Computed values

triclinic C10H8Br2Cl2Sb2Pt in P-1
functional: HSE03+SOC
computed direct band gap: 0.609 eV

Ag2CdZn3Ga2S8 in P1, -3% uniaxial strain along [010]
functional: HSEsol
computed direct band gap: 2.508 eV

C8H2Cl4O4 in C2/m
functional: evGW0@r2SCAN
computed direct band gap: 6.503 eV

monoclinic Ge2SSe5Sn in Cm, lattice fixed to that of Hf2SnSSe5
functional: HSE06+D3(BJ)
computed direct band gap: 1.176 eV

TiSn3SSe7 in P3m1
functional: MVS
computed direct band gap: 0.551 eV

ilmenite-type MgGeO3 in R-3, -1.5% uniaxial strain along [1-100], other dimensions held
functional: DFT-HSE06
computed direct band gap: 6.309 eV
energy relative to the unstrained structure: 2.937 meV/atom
σ (uniaxial, tension positive): -6.055 GPa
experimental value: unstrained MgGeO3 (Pbca): optical gap = 5.68 eV (polycrystal, 295 K, diffuse reflectance)

orthorhombic CClF3 in Cmc21, under 4.5 GPa
functional: DFT (LDA)
computed direct band gap: 6.587 eV

trigonal Ga2SeTe in P-3m1, under 2 GPa
functional: r2SCAN+D3(BJ)
computed direct band gap: 0.625 eV
experimental value: GaTe0.5Se0.5 (alloy, monoclinic, C2/m): band gap = 1.8 eV (nanostructure, photoluminescence)

titanite-type CaGe2O5 in C2/c
functional: PBEsol0
computed direct band gap: 5.310 eV

orthorhombic Ag2O3 in Fdd2, +2% isotropic strain within the (100) plane
functional: DFT-HSE06
computed direct band gap: 1.840 eV

2H-WS2 in P63/mmc
functional: rVV10
computed direct band gap: 1.698 eV
experimental value: smallest direct gap = 1.97 eV (roughly, as the A exciton's energy, at an unstated temperature, by spectroscopic ellipsometry, on exfoliated multilayer flakes)

trigonal HfPt2S2Se4 in P3m1, under 0.5 GPa
functional: HSE06+D3
computed direct band gap: 1.500 eV

C10H10I2CdN6O2 in P-1
functional: r2SCAN+D3(BJ)
computed direct band gap: 2.020 eV

tetragonal Al2CaS4 in I422, ε = +1.6% along [100], all other strain components zero
functional: HSEsol
computed direct band gap: 4.678 eV
experimental value: unstrained Al2CaS4 (Fddd): band gap = 4.83 eV (single crystal, 13 K, optical absorption)

orthorhombic InO7Pb2Y in Imma, lattice fixed to that of YInRu2O7
functional: GW (G0W0@HSE06)
computed direct band gap: 2.688 eV

Zn3Cd5S8 in Pm
functional: TM
computed direct band gap: 1.419 eV